First-principles data

DFT-LDA run on Fe3Ni3O8 in Imm2, +0.8% uniaxial strain along [001] (remark: doubtful) finished: magnetization M = 0.43 μB per atom
RPBE run on SrRuO3 in I4/mcm, +2% biaxial strain in the (001) plane finished: magnetization M = 0.37 μB per atom; vs expt.: unstrained SrRuO3 (perovskite): saturation moment per atom = 0.32 μB (approximate, ground state)
GGA-PBE run on manganese(II) tantalate (MnTa₂O₆) in P4₂/mnm, tetragonal, on the lattice of MgTa2O6 finished: magnetization M = 0.56 μB per atom
GGA-PBEsol run on FeTeO₄ in Cmmm, orthorhombic (remark: not the ground state) finished: magnetization M = 0.70 μB per atom
GGA-PBEsol run on Rh2FeSn in Fm-3m finished: magnetization M = 0.90 μB per atom; vs expt.: Rh2FeSn (I4/mmm): saturation moment per atom = 0.925 μB
DFT-LDA run on TiVSn2S8 in C2/m finished: magnetization M = 0.09 μB per atom
DFT-LDA run on B1 erbium monoantimonide, +2% biaxial strain in the (111) plane finished: magnetization M = 1.31 μB per atom
GGA-PBE run on KFe₂As₂ (potassium iron arsenide) in I4/mmm, tetragonal finished: magnetization M = 0.35 μB per atom
GGA-PBEsol run on HfNiGe (hafnium nickel germanide) in F4̄3m, cubic, on the lattice of HfNiSn finished: magnetization M = 0.00 μB per atom
HSE run on FeCaSi₂O₆ hedenbergite, spins alternating (001) planes finished: magnetization M = 0.00 μB per atom
GGA-PBE run on L10 NiFe in P4/mmm finished: magnetization M = 1.58 μB per atom; vs expt.: Fe0.5Ni0.5 (alloy, Fm-3m): saturation moment per atom = 1.56 μB (single crystal, 300 K, disordered, volume magnetization)
GGA-PBEsol run on Heusler Fe₂MnGe (remark: not the ground state) finished: magnetization M = 0.75 μB per atom; vs expt.: Fe2MnGe (hexagonal DO19, P63/mmc): saturation moment per atom = 1.212 μB (5 K, vibrating sample magnetometry)